Calculated properties

Compound & Space group & Case & Method & Remark & Result & observed \\
\hline
epsilon-Ti$_2$N & - & +2.4% equibiaxial strain in (100) & r2SCAN meta-GGA & - & cell parameter along the c axis 3.095 angstrom; crystal density 4.825 g/cm^3; average nearest-neighbor distance 2.082 angstrom; shortest N–neighbor distance in the first coordination shell 2.082 angstrom; distance from N to its farthest first-shell neighbor 2.098 angstrom; lattice strain perpendicular to the (100) planes -2.154 % & unstrained Ti2N (P42/mnm): density 4.913 g/cm³ (X-ray density); unstrained Ti2N (ε, tetragonal, P42/mnm): a = 4.94, c = 3.03 Å \\
Ba-Rh-Zn compound Ba$_2$Rh$_2$Zn & R$\bar{3}$m, No. 166 & +1.6% equibiaxial strain in (10$\bar{1}$0) & DFT (PBEsol) & doubtful & cell parameter along the c axis 28.72 angstrom; average nearest-neighbor distance 2.691 angstrom; distance from Rh to its farthest first-shell neighbor 2.870 angstrom & - \\
La-Co-Ga compound La$_2$CoGa$_8$ & P4/mmm, No. 123 & -2% uniaxial deformation along [100] & r2SCAN meta-GGA & - & cell parameter along the c axis 11.54 angstrom; crystal density 6.944 g/cm^3; average nearest-neighbor distance 2.790 angstrom; shortest La–neighbor distance in the first coordination shell 3.046 angstrom; distance from La to its farthest first-shell neighbor 3.479 angstrom; mean transverse normal strain 0.412 % & - \\
Nb2CS2 & R-3m & -0.8% uniaxial strain along [11-20] & r²SCAN+D3(BJ) & - & cell parameter along the c axis 25.51 angstrom; crystal density 5.536 g/cm^3; average nearest-neighbor distance 2.329 angstrom; shortest Nb–neighbor distance in the first coordination shell 2.227 angstrom; distance from Nb to its farthest first-shell neighbor 2.485 angstrom; mean transverse normal strain 0.200 % & unstrained Nb2CS2 (R-3m): a = 3.274, c = 25.465 Å (diffraction) \\